{"compound": "Bi2Sc4Se9", "space_group": "C2/m", "method": "r2SCAN+rVV10", "calculated least direct gap [eV]": 1.33}
{"compound": "Hg3CdO4", "space_group": "R-3m", "method": "HSE06", "calculated least direct gap [eV]": 0.90}
{"compound": "Te2S5", "space_group": "P3121", "method": "r2SCAN+rVV10", "calculated least direct gap [eV]": 1.68}
{"compound": "Li6BeI8", "space_group": "Fm-3m", "method": "HSE06", "calculated least direct gap [eV]": 3.78, "calculated band gap with spin-orbit coupling [eV]": 3.42}
{"compound": "high-pressure clinoenstatite (MgSiO3)", "method": "HSE06", "calculated least direct gap [eV]": 6.78, "expt.": "MgSiO3 (enstatite, Pbca): band gap = 8.8 eV (300 K, normal-incidence specular reflectance)"}
{"compound": "ordered Cs0.5Rb0.5AgNO3F", "space_group": "P-6m2", "method": "HSE06", "calculated least direct gap [eV]": 3.67}
{"compound": "AgNbO4", "space_group": "P2/c", "method": "r²SCAN", "calculated least direct gap [eV]": 0.78}
{"compound": "RbKAuBi", "space_group": "Ama2", "method": "HSE06", "calculated least direct gap [eV]": 1.60, "calculated band gap with spin-orbit coupling [eV]": 1.34}
{"compound": "Ni2O(SeO4)", "space_group": "I41/amd", "method": "r2SCAN+U", "calculated least direct gap [eV]": 1.75}
{"compound": "In2WO5", "space_group": "P21/c", "method": "r²SCAN", "calculated least direct gap [eV]": 0.74}
{"compound": "ordered In0.25Al0.75As", "space_group": "P-43m", "method": "HSE06", "calculated least direct gap [eV]": 2.18, "density [g/cm³]": 4.26, "energy above competing phases [meV/atom]": 12}
{"compound": "B2SO6", "space_group": "C2", "method": "HSE06", "calculated least direct gap [eV]": 8.75, "density [g/cm³]": 2.99, "energy above competing phases [meV/atom]": 89}
{"compound": "Sb2O3", "space_group": "P21/m", "system": "spin-paired calculation", "method": "r2SCAN+rVV10", "calculated least direct gap [eV]": 3.22, "expt.": "Sb2O3 (Pccn): band gap = 3.32 eV (powder, UV-Vis diffuse reflectance)"}
{"compound": "RbThTiS4", "space_group": "P4/nmm", "method": "HSE06", "calculated least direct gap [eV]": 1.84, "density [g/cm³]": 4.48, "energy above competing phases [meV/atom]": 40}
{"compound": "Au2O3Se3S", "space_group": "C2/m", "method": "r2SCAN+rVV10", "calculated least direct gap [eV]": 1.24}
{"compound": "orthorhombic Ca2Si", "space_group": "Pnma", "method": "HSE06", "calculated least direct gap [eV]": 0.71, "expt.": "band gap = 0.9 eV (298 K)"}
{"compound": "CuGaO3", "space_group": "Pna21", "method": "r²SCAN", "calculated least direct gap [eV]": 0.63}
{"compound": "Al4Ge3", "space_group": "Pnnm", "method": "r²SCAN", "calculated least direct gap [eV]": 0.14}
{"compound": "LuSiBr6", "space_group": "P-31m", "method": "r2SCAN+rVV10", "calculated least direct gap [eV]": 4.22}
{"compound": "wurtsalt ZnZrN2", "method": "HSE06", "calculated least direct gap [eV]": 3.94, "calculated band gap with spin-orbit coupling [eV]": 3.19}
{"compound": "Zn7Be7Se10S4", "space_group": "Fdd2", "method": "HSE06", "calculated least direct gap [eV]": 3.62}
{"compound": "BaSrTiF6", "space_group": "Imm2", "method": "r2SCAN+U", "calculated least direct gap [eV]": 2.44}
{"compound": "Mn3MoN4", "space_group": "Pmn21", "method": "r²SCAN", "calculated least direct gap [eV]": 1.16}
{"compound": "ordered Mg0.6Zn0.4O", "space_group": "C2/m", "method": "r²SCAN", "calculated least direct gap [eV]": 4.15}
{"compound": "Fe4AlGeO8", "space_group": "P213", "method": "HSE06", "calculated least direct gap [eV]": 2.24}
{"compound": "Cs3(TeO3)I", "space_group": "P3", "method": "HSE06", "calculated least direct gap [eV]": 5.05, "calculated band gap with spin-orbit coupling [eV]": 4.82}
{"compound": "Li2AuF6", "space_group": "P42/mnm", "method": "HSE06", "calculated least direct gap [eV]": 2.64}
{"compound": "AlPO4", "space_group": "P-4n2", "method": "HSE06", "calculated least direct gap [eV]": 7.62}
{"compound": "Mg3GaN3", "space_group": "C2/m", "method": "HSE06", "calculated least direct gap [eV]": 2.72}
{"compound": "Cs4Cu3AuTe14Se2", "space_group": "P1", "method": "r2SCAN+rVV10", "calculated least direct gap [eV]": 0.73}
{"compound": "LiNdCu2O4", "space_group": "P42/mmc", "method": "HSE06", "remark": "4f levels left out", "calculated least direct gap [eV]": 3.07}
{"compound": "Ba2PbWO6", "space_group": "Fm-3m", "method": "HSE06", "calculated least direct gap [eV]": 2.74}